DFT results

compound & symmetry & case & functional & remark & result & measured \\
\hline
trigonal Al$_2$CoCuNi(11$\bar{2}$0) & P3m1 & 3.9 Å film & vdW-DF2 & - & DOS within ~0.2 eV of E$_F$ 0.812 states/eV per atom & - \\
tetragonal Ta$_3$W$_4$(0 0 1) & I4/mmm & 11.3 Å film & HSE06 & - & vacuum work function 4.19 eV & - \\
tetragonal GaPt$_2$SiY(1 0 0) & P4/nmm & 6.2 Å film & BEEF-vdW & - & vacuum work function 4.30 eV & - \\
CrF5 & Pbcm & - & optB88-vdW & - & maximum local spin moment 0.904 μB & - \\
hexagonal Mo$_3$NbS$_2$Se$_6$ & P$\bar{6}$m2 & - & r2SCAN+D3(BJ) & - & cell length a 3.304 Å; length of lattice vector c 25.63 Å & - \\
hexagonal AlCeCu & P$\bar{6}$2m & V$_\text{Cu}$[0] center (next to 3 Al and 6 Ce), 27-atom cell & PBEsol & - & mean outward displacement of first-shell atoms from the defect site -0.066 Å; greatest distance moved by any host atom 0.255 Å & - \\
RhPt2Cu8 & C2/m & neutral C interstitial, 33-atom cell, from the pure elements & HSE06 & doubtful: it includes the strain energy of another functional's geometry & E$_f$ 2.30 eV & - \\
L12 AlNi$_3$ & - & - & r2SCAN & - & cell length a 3.526 Å & a = 3.57 Å (property table) \\
tetragonal Hf$_2$Rh$_3$Y(1 1 0) & P4/mmm & 9.1 Å film & r2SCAN & - & vacuum work function 3.86 eV & - \\
NbRuP & Pnma & (001) surface, 10.7 Å film & BEEF-vdW & - & calculated bandgap 0.00 eV & - \\
4Hb-S$_2$Ta & - & nanosheet, 3 layers & LDA & - & DOS within ~0.2 eV of E$_F$ 0.561 states/eV per atom & - \\
AsCuSe$_2$ & - & (100) slab, about 8 Å thick (on the ordered crystal's own axes), with Bi for the outermost As & MS0 & - & E$_{vac}$ − E$_{CBM}$ 3.98 eV & - \\
cubic MgO$_2$ & - & Sb$_\text{Mg}$ center, 1 in 16 & LDA & doubtful: it includes the strain energy of another functional's geometry & ΔE$_{sub}$ 6.65 eV & - \\
CuZn2Al & I4/mmm & - & PBEsol & - & lowest zone-center optical phonon frequency (negative if imaginary) 122.5 cm-1 & - \\
hexagonal C$_2$Nb$_4$SnZn(11$\bar{2}$0) & P$\bar{6}$m2 & 6.3 Å film & PBEsol & - & calculated bandgap 0.00 eV & - \\
rhombohedral IrLiO$_6$Pb$_2$ & R3 & In$_\text{Pb}$ center (site 2 of 2), 1 in 8 & PBEsol & - & DOS within ~0.4 eV of E$_F$ 0.391 states/eV per atom & - \\